BaSrZr2O6 (P4/mmm, tetragonal), at 6 GPa by rigid-ion Morse (force field) → V/N 14 Å3/atom
CrTiCN (Cm, monoclinic), +2.4% biaxial strain in the (001) plane by DFT-LDA → density of states N(E) averaged over approximately EF ± 0.4 eV 0.432 states/eV per atom, maximum local spin moment 1.733 μB
TiTa (Cmmm, orthorhombic), +1.2% uniaxial strain along [100] by EAM (force field) → frequency of the lowest Γ-point optical mode (negative values denote imaginary frequencies) 74.50 cm⁻¹
BiSbS3, ultrathin sheet, +0.8% biaxial strain in its plane by DFT (PBE) → average nearest-neighbour interatomic distance 2.762 Å, vertical distance between the top and bottom atoms 6.523 Å, minimum first-shell distance around Bi 2.743 Å, maximum first-shell bond length around bismuth 2.996 Å
Na2MoO4 (Fd-3m, cubic), +1% biaxial strain in the (001) plane by CHGNet 0.3.0 (machine-learned potential) → total energy per atom referenced to zero strain 0.738 meV per atom, mean biaxial stress (tension positive) 0.802 GPa
Mg5S3Se2 (R3m, rhombohedral) by MACE-MPA-0 (machine-learned potential) → frequency of the lowest Γ-point optical mode (negative values denote imaginary frequencies) 40.93 cm⁻¹
AgCuAl3 (R3m, rhombohedral) by DFT-LDA → density of states N(E) averaged over approximately EF ± 0.2 eV 0.313 states/eV per atom
CuSbC2O6 (R-3, rhombohedral), at 4.5 GPa by DFT (PBEsol) → reciprocal of the direction-averaged inverse hole effective mass 2.287 mₑ
Pt4Ni2CuAgAl8 (Imm2) by DFT (PBEsol) → calculated band gap 0.0 eV
WMo3S8 (Pmm2), +1.5% biaxial strain in the (010) plane, other dimensions held by DFT-LDA → calculated band gap 0.6 eV
KCu3VS4 (P-43m) by DFT (PBEsol) → V/N 20 Å3/atom
FeRhPtAl (Pmmm, orthorhombic) by MACE-MPA-0 (machine-learned potential) → V/N 14 Å3/atom
GaAlN2 (P3m1), -2.25% uniaxial strain along [0001], other dimensions held by DFT (PBE) (remark: without LO-TO splitting) → top zone-centre optical mode 714 cm⁻¹
Hg3Mg3SeTe5 (P3m1) by PET-OMat-S (machine-learned potential) → V/N 34 Å3/atom
W3MoS2Se6 (P3m1, trigonal) by GFN1-xTB (tight binding) → V/N 18 Å3/atom
LaTa3O9 (C2/m, monoclinic), +2% uniaxial strain along [010], other dimensions held by r2SCAN meta-GGA (remark: doubtful) → reciprocal of the direction-averaged inverse hole effective mass 1.644 mₑ
Mo2V2S7Te (P3m1, trigonal), +2% biaxial strain in the (0001) plane, other dimensions held by PBE+D3(BJ) → density of states N(E) averaged over approximately EF ± 0.4 eV 0.348 states/eV per atom, spin polarisation of the electronic states near the Fermi level -27.84 %, maximum local spin moment 0.790 μB, total energy per atom referenced to zero strain 9.792 meV per atom, mean biaxial stress (tension positive) 4.485 GPa
W3MoO12 (Pmm2, orthorhombic), +2.4% uniaxial strain along [010] by HSE06@PBE → calculated direct band gap 1.944 eV
MgZn5O6 (C222) by r2SCAN+rVV10 → reciprocal of the direction-averaged inverse hole effective mass 0.650 mₑ
Cs2InSbBrCl5 (I4mm, tetragonal) by DFT (PBE) → V/N 38 Å3/atom
Hf2S3Se (P3m1, trigonal) by PBE+D3(BJ) → electron band mass 0.54 mₑ
AgW2O6 (Fm-3m, cubic) by WC (remark: doubtful: it includes the strain energy of another functional's geometry) → ΔEf -1.8 eV per atom
SbTe (Fm-3m, cubic) by DFT (PBEsol) (remark: without LO-TO splitting) → top zone-centre optical mode 125 cm⁻¹
KGe3VO9 (P-6c2, hexagonal) by r2SCAN meta-GGA → net spin moment 0.0 μB/atom
GeSc2Se4 (I-4m2, tetragonal) by MACE-MPA-0 (machine-learned potential) → ΔEf -1.2 eV per atom
CsKNO8I (I-4m2) by SevenNet-0 (machine-learned potential) → V/N 19 Å3/atom
InGaN2 (P3m1), -1.5% biaxial strain in the (11-20) plane by PET-OMAD-S (machine-learned potential) → total energy per atom referenced to zero strain 5.268 meV per atom, mean biaxial stress (tension positive) -4.163 GPa
InVP2Br2 (P-6m2), -3% uniaxial strain along [1-100] by PBE+D3(BJ) → mean strain normal to the load axis 0.951 %
Zr4GeAlC2 (P-6m2, hexagonal) by DFT (PBEsol) → density of states N(E) averaged over approximately EF ± 0.2 eV 0.371 states/eV per atom
NaY2CuS4 (Cmcm, orthorhombic) by PBE0 → calculated band gap 2.5 eV
SrZrO3 (Pnma, orthorhombic), +0.75% uniaxial strain along [010] by DFT (PBEsol) → V/N 14 Å3/atom; vs observed: unstrained SrZrO3 (Pnma): volume 13.79 Å³/atom (diffraction)
CaZrPt6B (P4mm, tetragonal) by DFT (PBE) → density of states N(E) averaged over approximately EF ± 0.2 eV 0.276 states/eV per atom